DFT results

PBEsol predicts that cubic diamond (C) (at 4 GPa) has a length of lattice vector a of 3.548 angstrom, a ρ_calc of 3.572 g/cc, a mean nearest-neighbour distance of 1.536 angstrom, a smallest first-neighbour distance of carbon of 1.536 angstrom, a distance from C to its farthest first-shell neighbor of 1.536 angstrom and a relative volume variation of -0.873 %. When C (diamond, Fd-3m) at ambient pressure is measured, a = 3.567 Å (298 K, natural specimen, X-ray diffraction) and the density is 3.51 g/cm³ (298 K, type I).
MEAM (force field) predicts that face-centered cubic Co has a G_VRH of 88.34 GPa, a VRH-averaged elastic modulus E of 230.2 GPa, a c11 of 279.3 GPa, a c12 of 152.3 GPa and a c44 of 110.2 GPa. In the lab, it shows a Young's modulus of 199.7 GPa (β (fcc), 298 K), a C11 of 225 GPa (298 K), a C12 of 160 GPa (298 K) and a C44 of 92 GPa (298 K). In the lab, Co (P63/mmc) shows a shear modulus of 80 GPa (298 K).